When unstrained InSb (zinc blende, F-43m) is measured, the highest zone-centre phonon is 180 cm⁻¹ (Raman spectroscopy). When wurtzite InSb (P63mc) (-1.6% biaxial strain in the (0001) plane) is calculated with PBE (remark: without LO-TO splitting), the ω_max(Γ) is 172 1/cm.

When europium yttrium rhenium carbide (EuY₂ReC₇) (#63) is calculated with PBE+U, the total magnetic moment per atom is 0.72 μB per atom.

When scandium tantalate (#36) ((100) biaxial strain, ε = -0.8%) is calculated with PBE, the strain energy is 1.308 meV/atom and the ⟨σ_∥⟩ (tension positive) is -1.595 GPa.

We ran rigid-ion Morse (force field) on magnesium cobalt oxide (MgCo₃O₄) (#156) and found that its lowest q = 0 optical phonon frequency ν_opt (minus sign if imaginary) is 80.24 1/cm.

We ran GFN1-xTB (tight binding) on SnSi₅C₆ (#156) (under uniaxial strain of +1.6% in the [0001] direction) and found that its calculated E_g is 1.88 eV.

We ran LDA on silver lithium bismuth antimonide (Ag₂Li₄BiSb) (#129) (under uniaxial strain of +0.5% in the [100] direction) and found that its V/N is 16.9 Å^3/atom.

When BeHgZn2Te4 (C2) (+1.6% biaxial strain in the (001) plane) is calculated with PBEsol, the conduction-band effective mass is 0.08 m_e.

We ran PET-OMat-S (machine-learned potential) on cadmium indium aluminum oxide (CdInAlO₄) (#74) and found that its V/N is 12.6 Å^3/atom.

We ran optB88-vdW on HfSnS4 (P-3m1) and found that its V/N is 22.9 Å^3/atom.

We ran PBEsol on indium gallium arsenide (InGa₅As₆) (#146) and found that its calculated minimum direct band gap is 0.172 eV.

We ran SevenNet-l3i5 (machine-learned potential) on the Mn-Fe-Pd-Co compound MnFe₂Pd₄Co₅ (#25) and found that its G_VRH is 59.99 GPa, its Young's modulus (Voigt–Reuss–Hill average) is 161.9 GPa, its isotropic Poisson ratio (VRH) is 0.349, its polycrystalline longitudinal elastic wave velocity v_l is 5.199 km/s, its polycrystalline shear wave velocity is 2.501 km/s and its Debye characteristic temperature from elastic data is 357.9 K.

When lead strontium titanium oxide (PbSrTi₂O₆) (#99) (under uniaxial strain of -3% in the [110] direction) is calculated with WC (remark: doubtful), the conduction-band effective mass is 0.59 m_e.

We ran r²SCAN on lithium iron niobium oxide (LiFeNbO₄) (#74) (ferromagnetic configuration) and found that its total magnetic moment per atom is 0.57 μB per atom.

When Pd₂NCl (#115) is calculated with PBEsol, the elastic tensor component C44 is 10.70 GPa, the isotropic Poisson ratio (VRH) is 0.407, the polycrystalline longitudinal elastic wave velocity v_l is 4.625 km/s, the polycrystalline shear wave velocity is 1.828 km/s and the Debye characteristic temperature from elastic data is 250.8 K.

We ran PBE on zirconium molybdenum sulfide (ZrMoS₅) (#6) and found that its electronic DOS in a window of about ±0.2 eV centered on the Fermi energy is 0.376 states/eV per atom.

When the Sr-Li-Ga compound SrLi₂Ga (#166) is calculated with r²SCAN, the formation energy per atom is -0.22 eV/atom.

We ran HSE06@PBE on a sheet of GaS and found that its calculated E_g is 3.36 eV.

When GaAlNP (P3m1) (+0.8% biaxial strain in the (0001) plane) is calculated with r²SCAN, the lowest q = 0 optical phonon frequency ν_opt (minus sign if imaginary) is 79.71 1/cm.

We ran rev-vdW-DF2 on GeBi₂Sb₂Te₇ (#156) and found that its cell length a is 4.346 Å, its unit-cell edge length c is 23.82 Å, its mass density is 6.935 g/cm3, its average nearest-neighbor distance is 3.055 Å, its shortest Sb–neighbor distance in the first coordination shell is 3.032 Å and its maximum distance from Sb to its first-shell neighbors is 3.199 Å.

We ran r²SCAN on ordered Ba₀.₅Ca₀.₅TiO₃ (#123) (under uniaxial strain of +1% in the [110] direction) and found that its calculated minimum direct band gap is 2.450 eV.

When ordered Sn₀.₅Ge₀.₅O₂ (#65) is calculated with PBEsol, the bulk elastic modulus is 217 GPa.

When CuPt-ordered GaAlAs2 (R3m) is calculated with HSE06@PBE, the calculated E_g is 1.56 eV.

We ran HSE06@PBE on a free-standing 2D crystal of ordered W₀.₅Mo₀.₅Se₂ (constrained to the WMoS₄ lattice) and found that its calculated minimum direct band gap is 1.900 eV.

When ordered Ta₀.₅Nb₀.₅C (#166) ((0001) biaxial strain, ε = -1.5%) is calculated with PET-MAD-S 1.6 (machine-learned potential), the V/N is 11.1 Å^3/atom.

We ran PBE on sodium vanadium bismuth oxide (NaV₄BiO₈) (#160) (remark: doubtful) and found that its mass density is 5.886 g/cm3, its average nearest-neighbor distance is 1.982 Å, its cell length a is 5.759 Å, its unit-cell edge length c is 16.61 Å and its avg. 1NN shell distance (V site) is 2.004 Å.

We ran PBE+U on gadolinium silver cobalt oxide (Gd₄AgCoO₈) (#65) and found that its V/N is 13.6 Å^3/atom.

When Ga3P2As (I-4m2) is calculated with PET-OMAD-S (machine-learned potential), the elastic tensor component C44 is 56.13 GPa, the isotropic Poisson ratio (VRH) is 0.256, the Vickers hardness (empirical model) is 6.437 GPa, the polycrystalline longitudinal elastic wave velocity v_l is 5.332 km/s, the polycrystalline shear wave velocity is 3.053 km/s and the Debye characteristic temperature from elastic data is 366.4 K.

We ran PBEsol on iron bismuth chloride (FeBiCl) (#31) and found that its mass density is 7.938 g/cm3, its average nearest-neighbor distance is 2.462 Å, its cell length a is 3.374 Å, its b-axis length is 6.247 Å, its unit-cell edge length c is 5.960 Å and its Cl-site bond length averaged over the 3 nearest neighbours is 2.350 Å.

We ran PET-MAD-S 1.6 (machine-learned potential) on tantalum niobium carbide (Ta₅NbC₆) (#47) ((001) biaxial strain, ε = +0.75%) and found that its strain energy is 1.808 meV/atom and its ⟨σ_∥⟩ (tension positive) is 3.419 GPa.

We ran LDA on zirconium tetrachloride (#13) (under +3.6% shear between [001] and [010]) and found that its conduction-band effective mass is 2.21 m_e.

When indium gallium yttrium nitride (In₂GaYN₄) (#6) (at 3 GPa) is calculated with PBEsol, the V/N is 14.6 Å^3/atom.

We ran B3LYP on ordered Mg₀.₅Hg₀.₅Cl₂ (#115) (at 4 GPa) and found that its calculated E_g is 3.64 eV.